Crystal & Symmetry & Case & Theory & Remark & Result & expt. \\
\hline
Co2Fe2Mn (0 0 1) & C2/m, #12 & 9.1-Å-thick slab & PET-OMat-S (machine-learned potential) & - & surface energy γ 2.74 J/m² & - \\
MoSi2-type Hf2Cu & I4/mmm & (100) surface, 4.7 Å film & DFT (PBEsol) & - & mean NN distance 2.736 Å; film thickness (nucleus to nucleus) 2.934 Å; minimum atomic pair distance r_min 2.726 Å & - \\
ordered ZnGe0.5Si0.5N2 & Pc, #7 & - & PBEsol+D3 & - & hole effective mass mh* harmonically averaged over directions 0.668 m0 & - \\
AlVC2 & R3m & (11-20) surface, 4.9 Å film & DFT (LDA) & doubtful: it includes the strain energy of another functional's geometry & surface energy γ 2.40 J/m² & - \\
Al2WHf3C2 & P3m1, #156 & substitutional B on the C site (next to 3 Hf and 3 W), 1/8 substitution & r2SCAN+rVV10 & - & density of states N(E) averaged over approximately EF ± 0.4 eV 0.329 states/eV per atom & - \\
GaLi5N2Te & P4/mmm, #123 & substitutional Cl on the Te site, 1/4 substitution & SevenNet-0 (machine-learned potential) & - & substitution energy -1.58 eV & - \\
ScSbSeTe2 & R3m & - & PET-OMat-S+D3(BJ) (machine-learned potential) & - & B0 36 GPa & - \\
ordered Hf0.75Zr0.25N & I4/mmm, #139 & - & DFT (LDA) & - & density of states N(E) averaged over approximately EF ± 0.4 eV 0.316 states/eV per atom & - \\
NaAlGe & P4/nmm & - & DFT (r2SCAN) & - & lattice constant a 4.141 Å; c-axis lattice parameter 7.340 Å; mass density 3.235 g/cm³; mean NN distance 2.772 Å; minimum atomic pair distance r_min 2.599 Å & a = 4.163, c = 7.415 Å (anti-PbFCl type, tetragonal, XRD) \\
TiWO4 & Pmn2_1, #31 & - & DFT (PBEsol) & - & average volume per atom 10.8 Å3/atom & - \\
bcc Fe (1 1 1) & - & 4.0-Å-thick slab & RPBE & - & magnetic moment per atom 2.60 μB per atom & - \\
MgCd2Cl6 & P-31m & - & revPBE+D3(BJ) & - & CBM effective mass 0.43 m0 & - \\